DFT results

We ran PBEsol on a two-dimensional crystal of SnSe (tin selenide) (space group P21/m, No. 11) (4 layers thick) (remark: doubtful: the cells may differ in a second way, such as a distortion that only some of them made, so their differences needn't come from the stated change) and found that its E_vac − E_CBM is 3.74 eV. In the lab, SnSe (orthorhombic (GeS-type, Pnma)) shows an electron affinity of 4.03 eV ((100) face, photoemission plus optical absorption).
When the Te(Se) defect in a sheet of HfSe2 (hafnium diselenide) (1/32 substitution) is calculated with r²SCAN, the E_vac − E_CBM is 4.91 eV.
We ran PBEsol on the (100) face of HgGeSe (space group Pmn21, No. 31) (film thickness 11.6 Å) and found that its E_vac − E_CBM is 4.41 eV.
We ran r²SCAN+rVV10 on a sheet of GeSSe (space group P21/c) (2 layers) and found that its E_vac − E_CBM is 3.88 eV.